Computed values

## WO2 in C2/c
optPBE-vdW results
volume: 11 A^3/atom
measured: WO2 (P21/c): volume = 11.09 Å³/atom (diffraction)

## SrO2 in Cmcm, orthorhombic
DFT-PBEsol results
volume: 17 A^3/atom
measured: SrO2 (I4/mmm): volume = 13.76 Å³/atom (diffraction)